CdI2-type iron(II) iodide, 2D form, 4-layer slab | rev-vdW-DF2 | density of states within about 0.2 eV of the Fermi level: 1.106 states/eV per atom | spin polarisation near the Fermi level: -96.59 % | largest spin moment on one atom: 3.361 μB
2H-SiC (P63mc), (10-10) surface, 5.4 Å film, hydrogen-capped | HSE06@PBE | theoretical smallest direct gap: 4.556 eV [experiment: bulk SiC (3C, F-43m): smallest direct gap 5.8 eV (X5v-X1c critical point transition, assigned with band calculation, reflectivity)]
Al2AsPO8 (I-4, #82) | PBE | mean electron effective mass: 0.75 electron masses
titanium, (10-10)-oriented film, approximately 10 Å thick, with Nb on the outermost Ti sites | PBE | density of states within about 0.2 eV of the Fermi level: 1.690 states/eV per atom
Ta4NbC5, (100)-oriented film, roughly 9 Å in thickness, corresponding to a {211} face of the cubic parent | optB86b-vdW | work function: 4.42 eV
In2GaAl3Sb6 (C2, #5) | r2SCAN | hole mass (harmonic mean over directions): 0.110 m_e
Ti2VMoN2(100) surface (Imm2, #44), film thickness 8.0 Å | LDA | work function: 3.78 eV
HfTiZr2O8 (C222, #21) | LDA (remark: doubtful: it includes the strain energy of another functional's geometry) | formation energy: -3.71 eV per atom
Pt3Al (P4/mbm), Sn substituting for Al, 25% Sn | PBE (remark: doubtful: the average over energy may be far from the value at the Fermi level itself, and can even change the other way) | density of states within about 0.4 eV of the Fermi level: 0.509 states/eV per atom
LiLa2RuO6 (P21/c), (010) surface, 11.6 Å film | PBE (remark: not the ground state) | mean distance to the nearest neighbour: 2.030 Å | distance between the film's outermost nuclei: 10.64 Å | shortest distance between two atoms: 1.866 Å
CZTS (I-42m, #121), neutral S self-interstitial, 32 atoms/cell | PBEsol | largest shift of a host atom: 0.801 Å
1T-platinum diselenide (P-3m1, #164), 2D form, 2-layer slab | PBE | theoretical band gap: 0.23 eV [experiment: PtSe2 (1T monolayer, P-3m1): band gap 1.9 eV (monolayer, film, 8.5 K, scanning tunneling spectroscopy)]
HfTaNbC3 (Imm2), N substituting for C (site 2 of 3), 6.67% N | PBEsol | lattice constant a: 3.173 Å | lattice constant b: 4.494 Å | lattice constant c: 9.516 Å | mean distance from the doped site to its 6 nearest neighbours: 2.276 Å | change in volume per atom: -0.290 %
HfWVC3(11-20) surface (P3m1, #156), film thickness 9.4 Å | PBEsol | density of states within about 0.2 eV of the Fermi level: 0.313 states/eV per atom
CoNi3 (I4/mmm) | PET-OMat-S (machine-learned potential) (remark: without LO-TO splitting) | highest zone-center phonon frequency: 275 cm⁻¹
MgZnO2 (R-3m, #166), neutral F interstitial, 28 atoms/cell | LDA | net spin moment of the cell: 1 μB | largest spin moment on one atom: 0.397 μB
Cd3SeTe2 (Cm, #8), substitutional As on the Se site, substitution level 1/5 | PBE | lattice constant a: 7.925 Å | lattice constant b: 13.75 Å | lattice constant c: 4.576 Å | mean distance from the doped site to its 4 nearest neighbours: 2.621 Å | change in volume per atom: -0.323 %
niobium phosphide(110) surface (I4_1md, #109), film thickness 7.1 Å | r2SCAN | work function: 3.89 eV
In2AlSb3(11-20) surface (P3m1, #156), film thickness 6.8 Å | PBEsol | electron affinity: 4.64 eV
MgMn2Te3 (P-3m1, #164), substitutional Bi on the Mn site (next to 1 Mg, 1 Mn and 6 Te), substitution level 1/12 | PBE | lattice constant a: 4.196 Å | lattice constant c: 20.12 Å | mean distance from the doped site to its 8 nearest neighbours: 3.194 Å | change in volume per atom: 2.316 %
C14 ZrOs2(10-10) surface, film thickness 4.5 Å | LDA | density of states within about 0.2 eV of the Fermi level: 1.289 states/eV per atom
SnSi3(11-20) surface (R3m, #160), 8.1 Å slab, dangling bonds saturated with H | PBE | electron affinity: 3.51 eV
Al2O3, (0001) film, about 9 Å thick | HSE06 | theoretical band gap: 6.47 eV
AuAg2 (P-3m1), (10-11) surface, 9.6 Å film | PBEsol | surface energy: 1.22 J/m²